First-principles data

Formula, Space group, Case, Theory, Remark, Result, expt.
InAlSnGeO6, "R3, #146", -, DFT-PBEsol, -, effective mass of electrons 0.99 m_e, -
Ag9GaSn2, P-3m1, -, MS2, doubtful: it includes the strain energy of another functional's geometry, enthalpy of mixing ΔH_mix from the Pm-3m end members Ag3Ga and Ag3Sn 11.44 meV/atom, -
CuAl2-type CrSb2, -, "neutral Cr vacancy defect, periodic cell with 24 atoms", DFT-PBE, -, density of states N(E) averaged over approximately E_F ± 0.4 eV 0.680 states/eV per atom; spin polarization ratio near the Fermi energy 18.31 %; total magnetization of the cell 13.69 μ_B; max. atomic spin moment m_s 2.610 μ_B, -
molybdenum iron boride (MoFe2B4), "Immm, #71", "(001) slab, slab thickness = 6.3 Å", DFT-PBEsol, -, density of states N(E) averaged over approximately E_F ± 0.2 eV 0.569 states/eV per atom; spin polarization ratio near the Fermi energy -32.32 %; max. atomic spin moment m_s 1.522 μ_B, -
TaTiGe2Si2, "C2, #5", "(100) slab, slab thickness = 6.4 Å", DFT-PBEsol, -, density of states N(E) averaged over approximately E_F ± 0.2 eV 0.555 states/eV per atom, -
SnSi4C5, "R3m, #160", "neutral C vacancy defect (site 4 of 5), 40-atom host supercell, chemical potentials taken from the elemental phases", MACE-MPA-0 (machine-learned potential), -, formation energy E_f -0.50 eV, -
ReK2I4Cl2, "I4/mmm, #139", -, RPBE, -, net magnetization 0.33 μB/atom, -
Pb2SeTe, R-3m, -, DFT-PBE, -, calculated minimum direct energy gap 0.391 eV, "PbSe0.5Te0.5 (alloy, Fm-3m): band gap 0.3 eV (300 K, optical gap)"
LaB4C2, "Amm2, #38", "neutral La vacancy defect, 28-atom host supercell, chemical potentials taken from the elemental phases", PET-OMat-S (machine-learned potential), -, formation energy E_f 1.97 eV, -
K2PtC2, P-3m1, "(11-20) surface, 5.1 Å film", DFT-r2SCAN, -, mean nearest-neighbour distance 2.003 Å; film thickness (nucleus to nucleus) 3.220 Å; minimum atomic pair distance r_min 1.262 Å, -
C54 TiSi2, -, "neutral Si vacancy defect, biaxially strained by -3% in the (010) plane, supercell of 36 atoms, silicon-rich", DFT-r2SCAN, doubtful: it includes the strain energy of another functional's geometry, formation energy E_f 2.35 eV, -
gallium aluminum phosphide (Ga3Al2P5), "R3m, #160", "(11-20) slab, slab thickness = 3.9 Å", DFT-PBE, -, IP 5.78 eV, -
Zr4HfC2N3, "Cm, #8", "P substituting for C (next to 2 Hf and 4 Zr), 1 in every 6 substituted", DFT-PBE, -, density of states N(E) averaged over approximately E_F ± 0.4 eV 0.268 states/eV per atom, -
Ti5RuAl10 intermetallic, "P4mm, #99", -, MACE-MPA-0 (machine-learned potential), -, c44 99.98 GPa; ν_VRH 0.269, -
Ta2NbWAl12 intermetallic, "Pmmm, #47", "Ge substituting for Al (site 1 of 6), 1 in every 24 substituted", DFT (LDA), -, density of states N(E) averaged over approximately E_F ± 0.4 eV 0.242 states/eV per atom, -
Ta, "Im-3m, #229", "(001) slab, slab thickness = 11.5 Å", rVV10, -, density of states N(E) averaged over approximately E_F ± 0.2 eV 1.019 states/eV per atom, -